DFT results

Hg$_{3}$TiS$_{2}$F$_{6}$ in P$\bar{3}$m1, #164 / r2SCAN+U+rVV10, without spin-orbit coupling, at 300 K / DOS effective mass of electrons m$_{de}$: 0.69 m_0 / hole DOS mass: 4.93 m_0
NdGaC in C2/m / r2SCAN with the coupling to phonons / r2SCAN Sommerfeld coefficient: 1.30 mJ/(mol K²)
Nb6AlC4 in Cmcm / phonons alone in r2SCAN, at 300 K / electron MFP at 300 K from r²SCAN: 4.3 nm
intermetallic MgPd$_{2}$ in Pnma, #62 / DFT (r2SCAN) / bulk elastic modulus: 128 GPa
Y6BeSe5 in C2/m, (010) surface / DFT (r2SCAN) / E$_{vac}$ − E$_{F}$: 2.71 eV
LiNb7O12 in P21/c / r2SCANh / maximum local magnetic moment: 0.31 Bohr magnetons / spontaneous magnetization: 0.00 T / energy advantage of parallel spin alignment over the best alternative arrangement: -32 meV per magnetic atom
K2SbAs in P21/c / r2SCAN+rVV10 / formation energy: -0.56 eV per atom
Heusler Co2ZrSn in Fm-3m / r2SCAN+DMFT at 600 K with a fixed double counting, paramagnetic, with an assumed rate for phonons / dc resistivity ρ at T = 600 K (DMFT): 183 μΩ-cm
Nb$_{2}$BC in Cmcm, #63 / DFT (PBEsol) / electron-phonon resistivity at 300 K along the direction of highest conductivity: 21.75 μΩ-cm / electrical resistivity anisotropy ratio (max/min): 1.24 / electron-phonon resistivity at 77 K in the Ziman approximation: 2.41 μΩ-cm / phonon-limited temperature coefficient of resistivity α (300 K): 0.427 % per K / electron mean free time in the Drude model at 300 K: 9.1 fs / ħω_p (PBEsol): 4.74 eV
chalcopyrite CuBS$_{2}$ / an optimally tuned hybrid (PBE-based) / tuned percentage of short-range HF exchange: 24.4 % / position variance ⟨r²⟩ − ⟨r⟩² of the tuning Wannier function: 3.65 Å²
strontium lanthanum telluride SrLa$_{3}$Te$_{4}$ in R$\bar{3}$m, #166 / r2SCAN+rVV10, from the optical spectrum / plasma frequency ω$_{p}$ of the free electrons: 3.44 eV
chalcopyrite CdSiP$_{2}$ / TASK / calculated band gap: 2.08 eV [measured: band gap = 2.2 eV]